{"compound": "AlAgLa2", "space_group": "P4/mmm", "system": "pressurized to 6 GPa", "method": "PBEsol", "lattice constant a [Å]": 3.437, "lattice constant c [Å]": 8.064, "density [g/cm³]": 7.193, "mean distance to the nearest neighbour [Å]": 3.153, "mean distance from the Al site to its 8 nearest neighbours [Å]": 3.149}
{"compound": "Ni2CoSi6", "space_group": "Immm", "system": "(001)-plane biaxial strain: -1.5%", "method": "MACE-MPA-0 (machine-learned potential)", "energy relative to the unstrained cell [meV/atom]": 5.680, "mean in-plane stress, positive in tension [GPa]": -4.730}
{"compound": "CdHgSe2", "space_group": "R3m", "method": "B3PW91", "computed band gap [eV]": 0.5}
{"compound": "cubic aluminum antimonide", "method": "PBEsol", "shear modulus (Hill average) [GPa]": 29.08, "Young's modulus (Hill average) [GPa]": 74.01, "elastic constant C11 [GPa]": 81.16, "elastic constant C12 [GPa]": 40.80, "elastic constant C44 [GPa]": 37.14, "observed": "shear modulus 31.1 GPa (zincblende, isotropic polycrystal average), Young's modulus 79.4 GPa (zincblende, isotropic polycrystal average), C11 89.4 GPa (ZnS type, single crystal, adiabatic), C12 43.4 GPa (cubic), C44 41.6 GPa (300 K)"}
{"compound": "W2S3Se", "space_group": "P3m1", "method": "SevenNet-0 (machine-learned potential)", "remark": "doubtful: it includes the strain energy of another functional's geometry", "formation energy [eV/atom]": -0.8}
{"compound": "BaCsClI2", "space_group": "Pmmm", "method": "PBE", "computed smallest direct gap [eV]": 3.554}
{"compound": "BeO", "space_group": "P42/mnm", "system": "+1% biaxial strain in the (001) plane", "method": "PBEsol+D3", "volume [Å³/atom]": 7, "observed": "unstrained BeO (P42/mnm): volume 6.97 Å³/atom (diffraction)"}
{"compound": "Pb2SnTiO6", "space_group": "Pmm2", "method": "PBE", "density [g/cm³]": 7.553, "mean distance to the nearest neighbour [Å]": 2.042, "lattice constant a [Å]": 3.875, "lattice constant b [Å]": 7.747, "lattice constant c [Å]": 4.958, "mean distance from the Sn site to its 5 nearest neighbours [Å]": 2.048}
{"compound": "rock-salt indium nitride", "space_group": "Fm-3m", "system": "in the ScN lattice", "method": "PBE", "bulk modulus [GPa]": 294, "observed": "unstrained InN (rocksalt, Fm-3m): bulk modulus 170 GPa"}
{"compound": "Ni5Te8", "space_group": "P-3m1", "method": "PBE", "volume [Å³/atom]": 22}
{"compound": "SnSiO4", "space_group": "I41/amd", "method": "MACE-MPA-0 (machine-learned potential)", "formation energy [eV/atom]": -2.2}
{"compound": "Ga6InAlP2As6", "space_group": "Cm", "system": "under +2.25% shear between [100] and [010]", "method": "HSE06@PBE", "computed band gap [eV]": 1.4}
{"compound": "Pb3Al2Cd3C2", "space_group": "P-6m2", "system": "pressurized to 3 GPa", "method": "PET-OMat-S (machine-learned potential)", "volume [Å³/atom]": 22}
{"compound": "GeSb2S4", "system": "nanosheet", "method": "PBEsol", "remark": "doubtful", "ionization potential [eV]": 5.0}
{"compound": "ZnGe2HfO5", "space_group": "P3m1", "method": "LDA", "hole mass (harmonic mean over directions) [m_e]": 0.743}
{"compound": "GaAuCs2I6", "space_group": "P4/mmm", "method": "PBE", "remark": "doubtful", "density of states within about 0.2 eV of the Fermi level [states/eV per atom]": 0.135}